We ran WC on rhombohedral Li1 S2 Sc1 (R-3m) and found that its volume is 17.3 Å³/atom. We ran WC on cubic Si1 W1 (Pm-3m) (same cell size and shape as RuSi) and found that its density of states within about 0.2 eV of the Fermi level is 0.948 states/eV per atom and its mean Fermi velocity is 5.341 10⁵ m/s. We ran PET-OMAD-S (machine-learned potential) on L12 ScPt3 (Pm-3m) and found that its bulk modulus is 201 GPa. When CaTl3 (Pm-3m) is calculated with PBEsol, the bulk modulus is 39 GPa. We ran PBE0@PBE on tetragonal Ba2 N2 Zn1 (I4/mmm) and found that its calculated band gap is 1.90 eV. We ran PBE on TiNbC2 (P4/mmm) (1 + 1 superlattice) and found that its density of states within about 0.4 eV of the Fermi level is 0.321 states/eV per atom, its Drude plasma energy (mean over directions) is 5.826 eV, its Drude plasma energy (in the basal plane) is 5.783 eV, its Drude plasma energy (along c) is 5.911 eV, its resistivity times mean free path, ρλ (mean over directions) is 9.795 10⁻¹⁶ Ω m² and its resistivity times mean free path, ρλ (in the basal plane) is 9.863 10⁻¹⁶ Ω m². We ran PBEsol on CsCl-type CoGa and found that its density of states within about 0.2 eV of the Fermi level is 0.593 states/eV per atom, its mean Fermi velocity is 2.629 10⁵ m/s, its shear modulus (Hill average) is 75.30 GPa, its Young's modulus (Hill average) is 201.0 GPa, its elastic constant C11 is 249.9 GPa and its elastic constant C12 is 178.3 GPa. When perovskite KTaO3 ((001) in-plane biaxial strain of -2.4%) is calculated with PET-OMAD-S (machine-learned potential), the volume is 12.2 Å³/atom. In experiments on unstrained KTaO3 (Pm-3m), the volume is 12.69 Å³/atom (298 K, diffraction). We ran LDA on zincblende ZnS and found that its volume is 18.7 Å³/atom. In experiments on it, the volume is 19.09 Å³/atom (diffraction). We ran LDA on alpha-Sn (Fd-3m) and found that its volume is 33.0 Å³/atom. Experiment gives it a volume of 34.19 Å³/atom (diffraction). When tetragonal ordered InSb0.5As0.5 (P-4m2) is calculated with PET-OMAD-S (machine-learned potential), the bulk modulus is 45 GPa. When hexagonal Co6 Ti1 W1 (P-6m2) is calculated with PBEsol, the lowest optical phonon at the zone centre (negative if imaginary) is 133.0 cm⁻¹, the resistivity from phonons at 300 K (in the basal plane) is 14.61 μΩ cm, the resistivity from phonons at 300 K (along c) is 10.81 μΩ cm, the electron-phonon coupling constant λ is 0.203 and the electrons' mean free path at 300 K is 8.126 nm. We ran PBE on tetragonal ordered Mg0.5Zn0.5F2 (I4_1md) and found that its volume is 11.8 Å³/atom. When rhombohedral C2 Si1 Ta1 (R3m) is calculated with r²SCAN, the energy of formation is -0.02 eV/atom. When zinc-blende GeC (F-43m) is calculated with PET-OMAD-S (machine-learned potential), the transverse speed of sound in a polycrystal is 4.893 km/s and the elastic Debye temperature is 703.6 K. We ran PBEsol on hexagonal Cu1 Ru1 (P-6m2) (remark: without LO-TO splitting) and found that its top optical phonon is 263 cm-1.